| crystal | space group | system | theory | remark | result | experimental value |
|---|---|---|---|---|---|---|
| ScAgSe2 | P-3m1 | (0001)-plane biaxial strain: -0.75% | PET-OMAD-S (machine-learned potential) | - | total energy per atom referenced to zero strain 0.762 meV per atom; avg. in-plane stress (+ = tension) -0.796 GPa | - |
| ordered K1.25Na0.75O | P-43m | - | PET-OMAD-S (machine-learned potential) | doubtful: the cell and its end members may not have kept one structure | energy relative to the composition-weighted average of Na2O and K2O in their Fm-3m forms 57.79 meV per atom | - |
| α-NaFeO2-type KBiS2 | - | - | DFT-LDA | - | volume per atom 26.0 Å3/atom | volume 27.18 Å³/atom (293 K, diffraction) |
| Ta2CoNi | Pmmm | - | DFT (PBEsol) | - | resistivity ρ at 300 K 20.4 uOhm cm | - |
| 1T-SnS2 | - | ε = -2.25% along [1-100], all other strain components zero | PBE+D3(BJ) | - | average nearest-neighbor distance ⟨dNN⟩ 2.554 angstrom; shortest bond length from Sn to its first coordination sphere 2.554 angstrom; maximum distance from Sn to its first-shell neighbors 2.578 angstrom | - |
| MgCN2 | R-3m | - | PBE0@PBE | - | calculated bandgap energy 5.78 eV | - |
| TaMoN2 | Imm2 | - | DFT (r2SCAN) | - | density of electronic states g(E) within roughly 0.2 eV on either side of the Fermi level 0.339 states/eV per atom; mean Fermi velocity ⟨vF⟩ 4.982 10⁵ m/s | - |
| ε-Ti2N | P42/mnm | +2.4% biaxial strain in the (001) plane | AM05 | - | density of electronic states g(E) within roughly 0.2 eV on either side of the Fermi level 0.484 states/eV per atom | - |
| W2IrAg | Pmm2 | - | DFT (r2SCAN) | - | volume per atom 15.4 Å3/atom | - |
| 3C-SiC | F-43m | +3% (110) biaxial strain, out-of-plane dimension fixed | SCAN | - | average electron effective mass 0.30 m0 | unstrained SiC (zincblende, F-43m): electron mass 0.31 m_e |
| kotulskite (PdTe) | P63/mmc | +0.75% biaxial strain in the (0001) plane | DFT (r2SCAN) | - | ρ0λ within the basal plane 12.93 10⁻¹⁶ Ω m²; c-axis resistivity scaling figure of merit (ρ0λ) 7.333 10⁻¹⁶ Ω m²; total energy per atom referenced to zero strain 1.244 meV per atom; avg. in-plane stress (+ = tension) 1.194 GPa | - |
| B1 ZrN | - | (001)-plane biaxial strain: -0.75% | DFT (r2SCAN) | - | volume per atom 11.9 Å3/atom | unstrained ZrN (Fm-3m): volume 11.99 Å³/atom (diffraction) |
| Ga2AlP2As | P3m1 | - | DFT (PBE) | - | formation enthalpy -0.44 eV/atom | - |
| L11 PtCu | R-3m | - | DFT (PBE) | - | density of electronic states g(E) within roughly 0.2 eV on either side of the Fermi level 0.428 states/eV per atom; mean Fermi velocity ⟨vF⟩ 7.389 10⁵ m/s | - |
| TlCl | Fm-3m | - | HSE06@PBE | - | calculated bandgap energy 3.11 eV | TlCl (CsCl structure, Pm-3m): band gap 3.25 eV (4.2 K, indirect, X6+ to R6-) |
| BeO | P42/mnm | +2.25% shear strain between [100] and [001] | GW (G0W0 from PBE) | - | calculated bandgap energy 9.94 eV | unstrained BeO (wurtzite, P63mc): band gap 10.6 eV |